Simulation summary

| formula | symmetry | system | theory | remark | result | expt. |
|---|---|---|---|---|---|---|
| rhombohedral AgAuCl2 (silver gold chloride) | R-3m | - | DFT (PBEsol) | - | density 7.719 g/cm³; mean distance to the nearest neighbour 2.731 Å; lattice constant a 3.997 Å; lattice constant c 17.53 Å; mean distance from the Au site to its 6 nearest neighbours 2.731 Å | - |
| zinc selenide | - | - | PBEsol+D3(BJ) | - | bulk modulus 71 GPa | bulk modulus 64.57 GPa |
| GaAlAs2 | Cm | - | DFT (r2SCAN) | - | hole mass (harmonic mean over directions) 0.233 m_e | - |
| tetragonal ZrC2 (zirconium carbide) | I4_1/amd | - | revTPSS | - | density of states within about 0.2 eV of the Fermi level 0.597 states/eV per atom | - |
| rhombohedral Ca-Mg-Tl compound Ca6MgTl | R-3m | -1.5% (0001) biaxial strain | DFT (r2SCAN) | - | lattice constant a 5.715 Å; lattice constant c 28.53 Å; density 2.897 g/cm³; mean distance to the nearest neighbour 3.470 Å; shortest distance from Tl to its first shell of neighbours 3.479 Å; longest distance from Tl to its first shell of neighbours 3.499 Å | - |
| tetragonal LaBiAl2O6 (lanthanum bismuth aluminum oxide) | I-42m | - | DFT (PBE) | - | mean electron effective mass 0.31 m_e | - |
| monoclinic In2GaP2As | Cm | - | PET-OMat-S (machine-learned potential) | without LO-TO splitting | highest zone-center phonon frequency 326 cm-1 | - |
| cubic MnFeAgGe (manganese iron silver germanide) | F-43m | - | DFT (PBE) | - | density of states within about 0.2 eV of the Fermi level 0.469 states/eV per atom; mean Fermi velocity 5.188 10⁵ m/s; spin polarisation near the Fermi level 8.85 %; largest spin moment on one atom 3.534 μB | - |
| MgZnHgTe3 | Imm2 | +2% biaxial strain in the (001) plane | SevenNet-l3i5+D3(BJ) (machine-learned potential) | - | volume 32.5 Å³/atom | - |
| Hf2ZrS6 | - | sheet | hybrid DFT (HSE06) | - | calculated smallest direct gap 2.075 eV | - |
| tetragonal Mn6NaZnN2 (manganese sodium zinc nitride) | P4/mmm | - | DFT (PBE) | - | net magnetic moment 1.05 μB/atom | - |
| VS2 | - | sheet, +3% uniaxial strain in its plane, at right angles to a shortest lattice vector, other dimensions held | DFT (PBEsol) | doubtful | density of states within about 0.2 eV of the Fermi level 0.417 states/eV per atom | - |
| rhombohedral Sc2InAlO6 (scandium indium aluminum oxide) | R3 | - | DFT (PBE) | doubtful | hole mass (harmonic mean over directions) 1.797 m_e | - |
| Ti3Nb2Cu5 | P3m1 | at 10 GPa | DFT (PBEsol) | - | volume 13.5 Å³/atom | - |
| monoclinic SnGeTe2 | Pm | (001) biaxial strain, ε∥ = +3%, ε⊥ = 0 | PET-OMat-S (machine-learned potential) | - | energy relative to the unstrained cell 13.38 meV/atom; mean in-plane stress, positive in tension 2.026 GPa | - |
| C14 Laves phase NbFe2 | P6_3/mmc | +2% (0001) biaxial strain | DFT (r2SCAN) | - | net magnetic moment 1.44 μB/atom | - |
| cubic MgMn2S4 (magnesium manganese sulfide) | Fd-3m | -4.5% strain applied along the [110] axis | DFT (LDA) | - | volume 16.3 Å³/atom | - |
| trigonal In2Ga3AlAs6 (indium gallium aluminum arsenide) | P3m1 | - | SevenNet-l3i5 (machine-learned potential) | - | bulk modulus 55 GPa | - |
| alpha-Si3N4 | P31c | +1% biaxial strain in the (0001) plane | DFT (PBEsol) | - | mean electron effective mass 0.72 m_e | Si3N4 (amorphous): electron mass 0.5 m_e (film, approximate value) |
| zircon lutetium orthovanadate | - | +4.5% strain applied along the [001] axis | DFT (PBE) | - | lattice constant a 7.000 Å; lattice constant c 6.538 Å; density 6.011 g/cm³; mean distance to the nearest neighbour 1.812 Å; shortest distance from O to its first shell of neighbours 1.726 Å; longest distance from O to its first shell of neighbours 1.726 Å | unstrained LuVO4 (zircon type, I41/amd): density 6.23 g/cm³; unstrained LuVO4 (zircon, I41/amd): a = 7.026, c = 6.231 Å |
| orthorhombic Mg3SnO4 (magnesium tin oxide) | Cmmm | - | DFT (PBE) | - | density 4.574 g/cm³; mean distance to the nearest neighbour 2.189 Å; lattice constant a 6.495 Å; lattice constant b 9.059 Å; lattice constant c 3.154 Å; mean distance from the Sn site to its 6 nearest neighbours 2.421 Å | - |
| cubic PbHfO3 | Pm-3m | - | TASK | - | calculated smallest direct gap 3.894 eV | PbHfO3 (perovskite, Pbam): band gap 3.4 eV (optical measurement) |
| orthorhombic HfZrNb2Si8 (hafnium zirconium niobium silicide) | Imm2 | - | MACE-MPA-0 (machine-learned potential) | - | shear modulus (Hill average) 95.92 GPa; Young's modulus (Hill average) 239.4 GPa; Poisson's ratio (Hill average) 0.248; longitudinal speed of sound in a polycrystal 6.915 km/s; transverse speed of sound in a polycrystal 4.004 km/s; elastic Debye temperature 528.0 K | - |
| Cu3NiAl4 | R3 | - | EAM (force field) | - | lowest optical phonon at the zone centre (negative if imaginary) 67.85 cm⁻¹ | - |
| tetragonal SrAl2PbO6 (strontium aluminum lead oxide) | P4/mmm | at p = 2 GPa | revTPSS | - | density of states within about 0.2 eV of the Fermi level 0.507 states/eV per atom | - |
| trigonal WReSSe3 | P3m1 | - | MACE-MPA-0 (machine-learned potential) | doubtful: it includes the strain energy of another functional's geometry | formation energy -0.36 eV/atom | - |
| 1T-tin disulfide | - | -0.5% (0001) biaxial strain | DFT (LDA) | - | volume 21.6 Å³/atom | - |
| tetragonal ScBSe3 | I-4m2 | +3% (001) biaxial strain | DFT (PBE) | - | volume 21.6 Å³/atom | - |
| tetragonal SrCaTi2O6 (strontium calcium titanium oxide) | I-42m | - | DFT (PBEsol) | - | volume 11.4 Å³/atom | - |
| tetragonal Fe-Co-Ni compound FeCo2Ni | P4/mmm | - | EAM (force field) | - | bulk modulus 161 GPa | - |
| orthorhombic Ru-Ir-Cu-Al compound Ru4IrCu3Al6 | Amm2 | +1.5% (001) biaxial strain | DFT (r2SCAN) | - | lattice constant a 3.060 Å; lattice constant b 4.186 Å; lattice constant c 29.23 Å; density 8.418 g/cm³; mean distance to the nearest neighbour 2.534 Å; shortest distance from Al to its first shell of neighbours 2.441 Å | - |
| trigonal Zn2SeTe | P3m1 | - | PBE+rVV10L | without LO-TO splitting | highest zone-center phonon frequency 204 cm-1 | - |